Computed values

Compound  Symmetry  Case  measured  Method  Remark  Result
orthorhombic ordered MgP0.5Sb1.5  Cmc2_1, No. 36  -  -  PET-MAD-S 1.6 (machine-learned potential)  -  frequency of the lowest Γ-point optical mode (negative values denote imaginary frequencies) 25.65 1/cm
LaGaAsBi  C2221  -  -  HSE06  doubtful  D(E) averaged from about 0.2 eV below to about 0.2 eV above E_F 0.019 states/eV per atom
orthorhombic In2Pu  Cmmm, No. 65  +2.25% biaxial strain in the (100) plane, other dimensions held  -  PBEsol+SOC  not the ground state  D(E) averaged from about 0.4 eV below to about 0.4 eV above E_F 1.998 states/eV per atom; largest local spin magnetic moment μ_spin 4.795 Bohr magnetons; largest absolute orbital contribution to an atom's magnetic moment 2.422 Bohr magnetons
triclinic AlAgClBr3  P1, No. 1  -  -  PET-MAD-S 1.6 (machine-learned potential)  -  shear modulus (VRH average) 3.53 GPa; aggregate Young's modulus Y (VRH) 9.22 GPa; Poisson's ratio (Voigt–Reuss–Hill average) 0.307; longitudinal sound speed in the polycrystalline material 1.901 km s⁻¹; polycrystalline transverse sound velocity 1.003 km s⁻¹; θ_D from the mean sound velocity 104.7 K
tetragonal PbCsBr3  P4/mbm, No. 127  -1.2% biaxial strain in the (001) plane  unstrained PbCsBr3 (Pnma): hole mass = 0.24 m_e (single crystal, angle-resolved photoelectron spectroscopy)  BEEF-vdW  -  hole effective mass m_h* harmonically averaged over directions 0.255 m_e
MnCo2Ir2ZnGa2  P4mm  -  -  BEEF-vdW  -  D(E) averaged from about 0.2 eV below to about 0.2 eV above E_F 0.652 states/eV per atom; DOS spin polarization near E_F 36.18 %; largest local spin magnetic moment μ_spin 3.130 Bohr magnetons
monoclinic GaAg2Au2  C2/c, No. 15  -  -  PET-OMat-S (machine-learned potential)  without LO-TO splitting  ω_max(Γ) 158 1/cm
Ga3AlN4  P3m1  +0.8% uniaxial strain along [0001]  Ga3AlN4 (alloy, P63mc): band gap = 3.95 eV (film, 106 nm, 300 K, spectroscopic ellipsometry)  HSE06@PBE  -  computed smallest direct gap 3.504 eV
hexagonal Pd2Ba  P6/mmm, No. 191  -  -  r2SCAN  -  D(E) averaged from about 0.2 eV below to about 0.2 eV above E_F 0.225 states/eV per atom; shear modulus (VRH average) 22.22 GPa; aggregate Young's modulus Y (VRH) 59.44 GPa; C11 115.4 GPa; C12 70.21 GPa; C13 33.01 GPa
monoclinic VCsCl6  C2/m, No. 12  -  -  evGW@r2SCAN  -  computed energy band gap 4.57 eV
orthorhombic AlCuTe2  Pmn2_1, No. 31  -  -  WC  -  ΔE_f -0.17 eV/atom
cubic YKCs2Br6  Fm-3m, No. 225  +1.2% biaxial strain in the (001) plane  -  r2SCAN-L  doubtful  electron effective mass m* 1.60 m_e
orthorhombic ordered Sn0.125Ge0.75Si0.125  Amm2, No. 38  -  -  GFN1-xTB (tight binding)  -  mean atomic volume 25.0 A^3/atom
cubic Al2RuTi  F-43m, No. 216  +0.75% biaxial strain in the (111) plane  -  QSGW  -  computed smallest direct gap 0.793 eV
rhombohedral Fe3C  R-3c, No. 167  spins parallel  Fe3C (Pnma): volume = 9.70 Å³/atom (340 K, diffraction)  LDA  -  mean atomic volume 9.3 A^3/atom
trigonal SnHg2S2Te  P3m1, No. 156  -  -  WC  -  computed energy band gap 0.00 eV